{"compound": "LuAlO3", "space_group": "R32", "method": "r2SCAN", "average electron effective mass [m_e]": 0.44}
{"compound": "ordered Nb0.5Ta0.5B", "space_group": "P4/mmm, no. 123", "method": "PET-MAD-S 1.6 (machine-learned potential)", "bulk modulus K [GPa]": 241}
{"compound": "gallium mononitride", "system": "uniaxially strained by -1% along [1-100]", "method": "PET-OMat-S (machine-learned potential)", "frequency of the lowest Γ-point optical mode (negative values denote imaginary frequencies) [cm^-1]": 143.2}
{"compound": "intermetallic TaTiIr4", "space_group": "F-43m, no. 216", "method": "r²SCAN+SOC", "DOS within ~0.2 eV of EF [states/eV per atom]": 1.111}
{"compound": "monoclinic hafnium(IV) oxide", "space_group": "P2_1/c, no. 14", "observed": "smallest direct gap = 5.61 eV (monoclinic, powder, 300 K, diffuse reflectance)", "method": "PBEsol", "computed minimum direct band gap [eV]": 4.039}
{"compound": "K2NiF4-type SRO214", "system": "uniaxially strained by +1% along [100]", "method": "PBE", "DOS within ~0.2 eV of EF [states/eV per atom]": 0.496, "DOS spin polarization near EF [%]": 10.26, "largest atomic spin magnetic moment [μB]": 0.277, "strain energy [meV/atom]": 0.702, "stress along the uniaxial loading direction (positive for tension) [GPa]": 1.538}
{"compound": "sodium metagermanate", "space_group": "Cmc2_1, no. 36", "observed": "volume = 13.78 Å³/atom (diffraction)", "method": "PBEsol+D3", "V/N [Å³ per atom]": 13.8}
{"compound": "PTaO4", "space_group": "Cmcm, no. 63", "method": "PBE", "V/N [Å³ per atom]": 11.3}
{"compound": "Y3NbO7", "space_group": "Cmmm", "method": "GLLB-SC", "computed minimum direct band gap [eV]": 5.073}
{"compound": "niobium titanium oxide (NbTi3O8)", "space_group": "Cm, no. 8", "method": "MACE-MPA-0 (machine-learned potential)", "bulk modulus K [GPa]": 150}
{"compound": "ordered YGa0.5Al0.5As2", "space_group": "Cm, no. 8", "method": "HSE06@PBE", "computed E_gap [eV]": 1.07}
{"compound": "germanium carbide", "space_group": "P3m1, no. 156", "system": "under biaxial strain of -4.5% in the (0001) plane", "method": "r²SCAN+D3(BJ)", "average electron effective mass [m_e]": 0.64}